## Ca$_2$TiO$_4$ [I4/mmm, #139]
HSE06 results
calculated lowest direct bandgap: 3.77 eV

## Ti$_{13}$O$_{22}$ [P$\bar{1}$, #2]
r2SCAN results
mass per unit volume: 4.34 g/cm^3
energy relative to competing phases: 4 meV atom⁻¹
cohesive energy per atom: 6.76 eV/atom
density of states at the Fermi level: 0.33 per eV per atom

## fluorite-type ScH2 [Fm-3m], no spin
r2SCAN results
V/N: 9 Å3/atom
measured: ScH2 (Fm-3m): volume 9.12 Å³/atom (diffraction)

## Cs$_2$Li$_3$GaO$_4$ [Ibam, #72]
r2SCAN results
V/N: 15 Å3/atom

## Cu$_2$InAlSeS$_3$ [P1, #1], (010) surface plane
r²SCAN+rVV10 results
surface energy γ: 0.6 J/m²

## delta′-dititanium nitride, (100) surface plane
r2SCAN results
remark: on (100), next to Ti
dissociative chemisorption energy of H$_2$O with fragments on neighbouring sites at the r²SCAN level: -3.21 eV

## ReTa2S6 [Cm, No. 8]
optB86b-vdW results
formation energy: -1.0 eV/atom

## sudovikovite (platinum diselenide)
r²SCAN+rVV10 results
compression modulus: 46 GPa

## tantalum dioxide [P2$_1$/c, #14], (100) surface plane
r2SCAN results
surface energy γ: 1.4 J/m²

## chalcopyrite silver aluminum selenide, start: r²SCAN
GW (G₀W₀@r²SCAN) results
calculated band-gap energy: 2.6 eV
measured: band gap 2.55 eV

## YCu$_2$ScTe$_4$ [P2/m, #10], (100) surface plane
the study of adsorption in HSE06 (starting from r²SCAN's structures) results
CO adsorption energy (HSE06): -0.40 eV

## FeMoO4Cl [P4/nmm]
r²SCAN+U+rVV10 results
magnetization M: 0.0 μB/atom

## TaSb3O7 [C2221], (130) surface
r2SCAN results
remark: perhaps lowered by a distortion
surface energy γ: 0.1 J/m²

## Cu$_2$PdTe$_6$ [P2$_1$/c, #14], neutral missing Cu atom, Cu-rich growth conditions
r²SCAN+rVV10 results
defect formation energy: 0.4 eV

## CrSb$_7$As$_{24}$Te$_{48}$ [Cm, #8]
r²SCAN+rVV10 results
compression modulus: 23 GPa

## GaSe2 [P-1]
HSE06 results
calculated band-gap energy: 1.3 eV

## La$_2$IrGa [P2$_1$/m, #11], (100) surface plane
r2SCAN results
surface energy γ: 0.8 J/m²

## Ca$_2$Rh$_2$Sb [C2/c, #15]
r²SCAN+rVV10 results
magnetization M: 0.0 μB/atom

## ScNi [Pm$\bar{3}$m, #221]
r²SCAN, harmonic results
lowest zone-center optical phonon frequency from r2SCAN (imaginary modes shown as negative): 201 cm^-1
r2SCAN wavenumber of the highest optical mode at Γ excluding the non-analytical term: 201 cm^-1
lowest cell-doubling phonon frequency (r2SCAN, negative if imaginary): 80 cm^-1
softest unstable phonon frequency calculated with the r2SCAN functional (negative, or 0 if there is none): 0 cm^-1
phonon cutoff frequency from r2SCAN: 287 cm^-1
⟨ω$_{ph}$⟩ (r2SCAN): 161 cm^-1

## Zn$_2$HfO$_4$ [P4$_1$22, #91]
r2SCAN results
mass per unit volume: 7.56 g/cm^3
energy relative to competing phases: 77 meV atom⁻¹
cohesive energy per atom: 5.44 eV/atom

## Ni2CuIn [I4/mmm], (110) surface, no spin
r2SCAN results
work function: 4.0 eV

## Pb$_2$IrO$_6$ [Pnnm, #58]
r2SCAN results
mass per unit volume: 9.11 g/cm^3
energy relative to competing phases: 31 meV atom⁻¹
cohesive energy per atom: 4.28 eV/atom
density of states at the Fermi level: 0.11 per eV per atom

## olivine-type calcium thiosilicate
r2SCAN results
compression modulus: 46 GPa

## sphalerite-type cadmium selenide, Li at an interstitial site
the study of a defect (r²SCAN, against HSE06's band edges) results
defect formation energy for a midgap Fermi level, minimized over the allowed atomic chemical potentials: -0.38 eV
midgap interstitial formation energy E$_{form}$ relative to the elemental phase: -1.76 eV